Computed values

r²SCAN run on LiHfRhGe (F-43m) finished: volume = 14.9 Å³ per atom
GGA-PBEsol run on Zr2TiV2N5 (R3m), -0.75% [0001] uniaxial strain finished: volume = 9.9 Å³ per atom
GGA-PBEsol run on YbFCl (P4/nmm), under 6 GPa pressure (remark: doubtful: two programs disagree under PBEsol) finished: volume = 14.3 Å³ per atom
HSE run on silver gallium telluride (I-42d) finished: volume = 30.8 Å³ per atom; vs expt.: volume = 29.51 Å³/atom (diffraction)
r²SCAN run on PbZrSn2O6 (P4mm), under 2.5 GPa pressure finished: volume = 13.9 Å³ per atom
PET-OMAD-S (machine-learned potential) run on CdMgZn3O5 (P1), -1.2% uniaxial strain along [010] finished: volume = 12.5 Å³ per atom
MACE-MPA-0 (machine-learned potential) run on TaCs2OBr5 (I4mm) finished: volume = 37.7 Å³ per atom
GGA-PBEsol run on IrAg (Pm-3m) finished: volume = 15.2 Å³ per atom